Calculated properties

## NaSi₂As₃ (space group No. 9)
r2SCAN results
shear elastic modulus: 19 GPa
Young's modulus E: 51 GPa

## NbZn₂ (space group No. 194), (101̄0) surface plane
r2SCAN results
electron work function: 4.42 eV

## Ba3AlO4F (space group I4/mcm), (101) surface
r2SCAN results
E_surf: 0.70 J/m2

## Bi₇Ga₂O₁₁ (space group No. 39), wavelength: 555, thickness: 200
r2SCAN, from the optical spectrum results
intraband plasma frequency: 2.46 eV

## Ga₂O₃ (space group No. 15)
r2SCAN results
atomic volume: 10.3 Å³/atom
experiment: Ga2O3 (C2/m): volume = 10.44 Å³/atom (273 K, diffraction)

## Ba₃Cu₃Ge₂₀ (space group No. 223)
r2SCAN+rVV10 results
net magnetic moment μ: 0.00 Bohr magnetons per atom

## LiSr₄CeCd₄As₇ (space group No. 194)
r2SCAN results
shear elastic modulus: 33 GPa
Young's modulus E: 82 GPa

## Mo₄N₃H (space group No. 194), (101̄0) surface plane
PBEsol results
E_surf: 2.47 J/m2

## HfTiNb4O8N4 (space group P21)
HSE06 results
net magnetic moment μ: 0.00 Bohr magnetons per atom

## EuTa2WS6 (space group P-6)
r2SCAN results
atomic volume: 20.9 Å³/atom

## MgAl₂SiN₄ (space group No. 62)
r2SCAN results
electronic part of the relative permittivity at the r²SCAN level: 4.12

## BiAlSe₂ (space group No. 166), (011̄5) surface plane
r2SCAN+rVV10 results
E_surf: 0.41 J/m2

## TlTbF₄ (space group No. 156)
r2SCAN results
density ρ: 7.12 g/cc
decomposition energy ΔEd (compound minus competing phases): 54 meV/atom

## zincblende ZnO, temperature: 300
HSE06 results
phonon thermal conductivity along c at 300 K from Boltzmann transport calculations with the HSE06 hybrid functional: 59.47 W/(m K)
experiment: ZnO (P63mc): thermal conductivity = 54 W/(m K) (single crystal, along c, 300 K)

## ScGa(BO₃)₂ (space group No. 148), temperature: 300, mass of: Ga, mass: 27.0
Boltzmann equation in the hybrid HSE06, with Ga's mass set to 27 results
proportion of lattice thermal conductivity due to interband phonon tunnelling at 300 K (Boltzmann transport, HSE06, modified mass for one element): 2.08 %
proportion of heat-carrying phonon scattering due to 4-phonon interactions at 300 K (Peierls-Boltzmann equation, HSE06 hybrid functional, one element assigned a different mass): 3.6 %
MFP above which phonons carry half of the heat at 300 K (HSE06 Boltzmann transport, mass of one element altered): 34.0 nm
a-axis phonon thermal conductivity κph at T = 300 K from HSE06 Boltzmann transport with one element's mass artificially changed: 18.97 W/(m K)
b-axis lattice thermal conductivity κ_lat at 300 K with mass substitution on one element (HSE06, phonon BTE): 18.97 W/(m K)
c-axis κL at 300 K (HSE06, phonon BTE, one element's mass modified): 17.70 W/(m K)

## CsCu₂VTe₄ (space group No. 5)
r2SCAN+rVV10 results
density ρ: 5.60 g/cc
decomposition energy ΔEd (compound minus competing phases): -4 meV/atom
E_coh per atom: 3.54 eV atom⁻¹

## Ta3Ru2 (space group P4/m)
PBEsol results
K0: 262 GPa

## Li₃Ca₄NbSi₄ (space group No. 215)
G₀W₀@r2SCAN results
G0W0 onset of fast impact ionisation for electrons: 2.3 eV
computed G₀W₀ QP energy gap taken as input to the ionization rates: 0.63 eV
fast impact ionisation onset E_onset for holes (G₀W₀): 1.6 eV
G0W0 quasiparticle lifetime of electrons 15 eV above the conduction band minimum: 0.27 fs

## Ni₂Be₆Si (space group No. 141)
isotropic Eliashberg theory in r2SCAN results
r2SCAN-based critical temperature within the isotropic Migdal–Eliashberg formalism: 0.0 K

## LiHfPdIn (space group No. 216), temperature: 600, bands: hse06, carriers: holes, doping: 19
strained cells' stresses (r2SCAN) results
longitudinal modulus used as AMSET input: 207 GPa

## Cs₃SrBiZrTe₃ (space group No. 14)
r2SCAN results
atomic volume: 48.4 Å³/atom

## stannite Cu2CdSiTe4 (space group I-42m), temperature: 600, bands: hse06, carriers: holes, doping: 19
AMSET without the carriers' screening of phonons (r2SCAN's bands fitted to HSE06's, with spin-orbit coupling) results
AMSET-calculated hole mobility μh at 600 K: 84 cm²/Vs
μh (AMSET, 600 K, second-best axis): 78 cm²/Vs
relative contribution of polar optical phonons to hole scattering in the pure crystal at 600 K: 91 %
polar optical phonon scattering rate of holes in the pure crystal at 600 K: 41.2 per ps
μh (p = 10¹⁹ cm⁻³, 600 K, AMSET): 62 cm²/Vs
AMSET-predicted p-type electrical conductivity at a carrier density of 10¹⁹ cm⁻³ and T = 600 K: 100 S/cm

## GeSbTe (space group No. 164)
r2SCAN+rVV10 results
net magnetic moment μ: 0.00 Bohr magnetons per atom

## PaRu₃B (space group No. 221), (2 2 1) surface plane
r2SCAN results
electron work function: 4.19 eV